Computed values

AgCrS2 (space group R3m) | r²SCAN | cell volume per atom 18.3 Å³ per atom [experimental value: volume = 17.93 Å³/atom (4 K, diffraction)]
Tl2AgTiF6 (space group Fm-3m), biaxial ε_∥ = +1%, (001) plane | PET-OMat-S (machine-learned potential) | cell volume per atom 17.9 Å³ per atom
NaBiO3 (space group R-3c) | r²SCAN | cell volume per atom 13.2 Å³ per atom [experimental value: NaBiO3 (R-3): volume = 14.31 Å³/atom (diffraction)]
B2 MgLi (space group Pm-3m) | LDA | cell volume per atom 19.0 Å³ per atom
ZrNbN2 (space group P-6m2), biaxial ε_∥ = -1%, (0001) plane | r²SCAN | cell volume per atom 11.3 Å³ per atom
Zr2WAlN4 (space group Cm) | r²SCAN | cell volume per atom 11.1 Å³ per atom
SrSnZr2O6 (space group P4/mmm) | PBE | cell volume per atom 14.5 Å³ per atom
GeSi3O8 (space group C2/m) | rigid-ion Morse (force field) | cell volume per atom 8.6 Å³ per atom
spinel ZnAl2Se4 | PBE | cell volume per atom 21.8 Å³ per atom [experimental value: ZnAl2Se4 (I-4): volume = 23.58 Å³/atom (diffraction)]
rock-salt MgSe (space group Fm-3m) | r²SCAN | cell volume per atom 20.5 Å³ per atom
TaTi3Si4 (space group Pmmm) | SevenNet-l3i5 (machine-learned potential) | cell volume per atom 15.1 Å³ per atom
Ga5ScN6 (space group R3) | MACE-MPA-0 (machine-learned potential) | cell volume per atom 12.0 Å³ per atom